the study of a defect (r2SCAN, against HSE06's band edges) run on BaSrO2 in R-3m, interstitial Na finished: ΔHf of the defect at EF = E_VBM + Eg/2 in its most favorable growth limit = 0.77 eV, energy to form the interstitial from its elemental reservoir at a mid-gap Fermi level = 0.77 eV
DFT-HSE06 run on HfMoN2 in Pnma, #62 finished: formation enthalpy = -1.16 eV atom⁻¹
DFT-r2SCAN run on BaBi2Ta2O9 in Cmc21 finished: mass density = 8.82 g cm⁻³, energy relative to the most stable decomposition products = -1 meV per atom, cohesive energy Ec = 5.98 eV atom⁻¹
r2SCAN+rVV10 run on Cu2ZnSnTe2Se2 in P1, #1, spin-restricted finished: calculated E_gap = 0.20 eV
DFT-r2SCAN run on CdIn2Se4 in I-42m, #121 finished: shear modulus = 16 GPa, Young's modulus E = 40 GPa
r2SCAN+rVV10 run on Pd2Se3 in Pmmn, #59 finished: surface selenium vacancy formation energy = 1.70 eV
DFT-r2SCAN run on LaTiN2 in Pmmn, #59 finished: shear modulus = 86 GPa, Young's modulus E = 221 GPa
DFT-r2SCAN run on AgCrS2 in R3m finished: average volume per atom = 18.3 Å3/atom; vs observed: volume 18.11 Å³/atom (diffraction)
DFT-r2SCAN run on Sc2Ta3Ge4 in P21/c finished: mass density = 9.78 g cm⁻³, energy relative to the most stable decomposition products = -65 meV per atom, cohesive energy Ec = 5.96 eV atom⁻¹, N(EF) = 0.39 per eV per atom
r2SCAN+rVV10 run on Ba8Bi4O3 in I4/mmm, #139 finished: average volume per atom = 35.0 Å3/atom
DFT-r2SCAN run on ZnIn2SnO6 in R3, #146 finished: B0 = 164 GPa
derived from HSE06, and from the study of doping limits (r2SCAN, against HSE06's band edges) run on CuAlO2 in I-42d, #122 finished: energy difference between the n-type and p-type doping limits = 0.51 eV
r2SCAN+rVV10 run on Ag2CdSiSe4(001) in I-42m, #121 finished: E_vac − E_VBM = 5.16 eV
DFT-r2SCAN run on PrRh2Si2(001) in I4/mmm, #139 finished: E_vac − EF = 2.45 eV
DFT-r2SCAN run on Ba3Dy4O9 in R32, #155 finished: formation enthalpy = -3.48 eV atom⁻¹
DFT-r2SCAN run on Y3Tl(100) in Pm-3m, #221 finished: E_surf = 0.97 J/m2
DFT-r2SCAN run on Ba6ZrO8 in Fm-3m, #225 finished: formation enthalpy = -2.99 eV atom⁻¹
DFT-r2SCAN run on Y4BeBr5 in C2/m, #12 finished: mass density = 4.44 g cm⁻³, energy relative to the most stable decomposition products = 2 meV per atom, cohesive energy Ec = 4.18 eV atom⁻¹, N(EF) = 0.30 per eV per atom
the study of doping limits (r2SCAN, against HSE06's band edges) run on K2PtTe2 in Immm, #71 finished: E_CBM − E_pin for n-type doping = -0.109 eV, E_pin(p-type) − E_VBM = -0.81 eV
DFT-r2SCAN run on NbVO5 in Pnma, #62 finished: OH* binding free energy ΔG_OH = 2.32 eV, O₂ evolution overvoltage = 1.10 V, ΔG(OH* → O*) = 2.33 eV, distance of the descriptor ΔG(*O) − ΔG(*OH) from 1.6 eV = 0.73 eV
DFT-PBEsol run on Fe8Al2Si in C2/m, #12 finished: largest site-resolved magnetic moment = 2.07 Bohr magnetons, Js = 0.00 T, abs(P(EF)) = 0.00 %, E(lowest non-FM order) − E(FM) = -23 meV per magnetic atom
DFT-r2SCAN run on Zr2AlGe in Amm2, #38 finished: calculated E_gap = 0.00 eV
r2SCAN+rVV10 run on LaSb2(100) in Cmce, #64 finished: E_vac − EF = 3.97 eV
r2SCAN+rVV10 run on Y12Sn5S28 in P1, (001) surface (remark: may be polar) finished: E_surf = 0.79 J/m2
RPBE run on Au2Bi3Sb(10-11) in R-3, #148 finished: DFT (RPBE) adsorption energy for H* = 0.56 eV, DFT (RPBE) adsorption energy for O* = 1.10 eV, hydrogen adsorption energy minus oxygen adsorption energy calculated with the RPBE functional = -0.54 eV
DFT-r2SCAN run on Hf4InN in P2/m, #10 finished: formation enthalpy = -0.74 eV atom⁻¹
DFT-r2SCAN run on Pb3HgNb2O9 in Cm, #8 (remark: with spin-orbit coupling) finished: energy relative to the most stable decomposition products = 51 meV per atom
r2SCAN+U run on Lu2Mn3Sb3O14 in C2/m, #12 finished: calculated smallest direct gap = 1.27 eV, calculated electronic band gap Eg with SOC included = 1.16 eV
DFT-r2SCAN run on LaMgSi2(116) in I41/amd, #141 finished: E_surf = 0.96 J/m2
BEEF-vdW, on RPBE's structures run on ScMoO2(001) in P2/c, #13 finished: O adsorption energy (BEEF-vdW) = -0.06 eV, N adsorption energy (BEEF-vdW) = 0.76 eV, nitrogen adsorption energy minus oxygen adsorption energy with the BEEF-vdW functional = 0.82 eV
DFT-r2SCAN run on GaGeO2 in R-3m, #166 finished: B0 = 151 GPa
DFT-r2SCAN run on MnCo5 in Cmmm, #65 finished: net spin moment = 2.08 Bohr magnetons per atom